First-principles data

Cr₅GaS₈ in Cm / HSE06 / high-frequency relative permittivity: 8.86 / refractive index: 2.98 / refractive index anisotropy (Δn): 0.280 / reflectance in the transparent region below the gap: 0.247 / electronic part of the polarisability (α_el): 44.3 Å³ per formula unit
bodieite (Bi₂SO₁₀Te₂) / r²SCAN / high-frequency relative permittivity: 4.20 / vibrational part of the static dielectric constant: 13.2 / refractive index: 2.05 / refractive index anisotropy (Δn): 0.165 / reflectance in the transparent region below the gap: 0.118 / electronic part of the polarisability (α_el): 27.6 Å³ per formula unit
Ti₂Se₉ in P1̄ / HSE06 / high-frequency relative permittivity: 7.83 / refractive index: 2.80 / refractive index anisotropy (Δn): 0.707 / reflectance in the transparent region below the gap: 0.224 / electronic part of the polarisability (α_el): 46.9 Å³ per formula unit
vacancy-ordered double perovskite TiCs₂Cl₆ / r2SCAN and r2SCAN+rVV10 / high-frequency relative permittivity: 3.17 / vibrational part of the static dielectric constant: 2.65 / refractive index: 1.78 / refractive index anisotropy (Δn): 0.000 / reflectance in the transparent region below the gap: 0.079 / electronic part of the polarisability (α_el): 26.2 Å³ per formula unit
MgCuO₂ in P2₁/m / HSE06 / high-frequency relative permittivity: 4.03 / refractive index: 2.01 / refractive index anisotropy (Δn): 0.308 / reflectance in the transparent region below the gap: 0.112 / electronic part of the polarisability (α_el): 4.75 Å³ per formula unit
KBiSO₄Cl₂ in P2₁2₁2₁ / r²SCAN / high-frequency relative permittivity: 2.99 / vibrational part of the static dielectric constant: 8.72 / refractive index: 1.73 / refractive index anisotropy (Δn): 0.051 / reflectance in the transparent region below the gap: 0.071 / electronic part of the polarisability (α_el): 17.0 Å³ per formula unit
HgTe in P3221 / HSE06 / high-frequency relative permittivity: 13.1 / refractive index: 3.62 / refractive index anisotropy (Δn): 0.480 / reflectance in the transparent region below the gap: 0.322 / electronic part of the polarisability (α_el): 11.8 Å³ per formula unit; vs experimental value: HgTe (F-43m): electronic permittivity 14 (reststrahlen reflectivity), refractive index 3.7
Na2Ca3Al2F14 in I213 / HSE06 / high-frequency relative permittivity: 1.93 / refractive index: 1.39 / refractive index anisotropy (Δn): 0.000 / reflectance in the transparent region below the gap: 0.027 / electronic part of the polarisability (α_el): 15.0 Å³ per formula unit
MoNiSr₂O₆ in Fm3̄m / HSE06 / high-frequency relative permittivity: 4.73 / refractive index: 2.17 / refractive index anisotropy (Δn): 0.000 / reflectance in the transparent region below the gap: 0.137 / electronic part of the polarisability (α_el): 16.2 Å³ per formula unit
Bi₂RbBr₇ in P1̄ / r2SCAN and r2SCAN+rVV10 / high-frequency relative permittivity: 4.31 / vibrational part of the static dielectric constant: 8.40 / refractive index: 2.08 / refractive index anisotropy (Δn): 0.075 / reflectance in the transparent region below the gap: 0.123 / electronic part of the polarisability (α_el): 43.8 Å³ per formula unit
CrAgP₂Se₆ in C2 / r2SCAN+rVV10 and PBEsol+U / high-frequency relative permittivity: 12.2 / vibrational part of the static dielectric constant: 2.30 / refractive index: 3.49 / refractive index anisotropy (Δn): 1.254 / reflectance in the transparent region below the gap: 0.308 / electronic part of the polarisability (α_el): 43.9 Å³ per formula unit
Ba3CoO4 in C2/c / HSE06 / high-frequency relative permittivity: 3.98 / refractive index: 1.99 / refractive index anisotropy (Δn): 0.076 / reflectance in the transparent region below the gap: 0.110 / electronic part of the polarisability (α_el): 17.7 Å³ per formula unit
AgBS₂ in P2₁ / r²SCAN / high-frequency relative permittivity: 6.06 / vibrational part of the static dielectric constant: 2.22 / refractive index: 2.46 / refractive index anisotropy (Δn): 0.385 / reflectance in the transparent region below the gap: 0.178 / electronic part of the polarisability (α_el): 11.5 Å³ per formula unit
VO₂F in Pnma / r2SCAN and r2SCAN+rVV10 / high-frequency relative permittivity: 4.10 / vibrational part of the static dielectric constant: 7.65 / refractive index: 2.03 / refractive index anisotropy (Δn): 0.421 / reflectance in the transparent region below the gap: 0.115 / electronic part of the polarisability (α_el): 5.70 Å³ per formula unit
TiS₂O₈ in R3 / r²SCAN / high-frequency relative permittivity: 3.47 / vibrational part of the static dielectric constant: 11.8 / refractive index: 1.86 / refractive index anisotropy (Δn): 0.019 / reflectance in the transparent region below the gap: 0.091 / electronic part of the polarisability (α_el): 15.9 Å³ per formula unit
La3FeAlS7 in P63 / HSE06 / high-frequency relative permittivity: 6.14 / refractive index: 2.48 / refractive index anisotropy (Δn): 0.003 / reflectance in the transparent region below the gap: 0.181 / electronic part of the polarisability (α_el): 41.3 Å³ per formula unit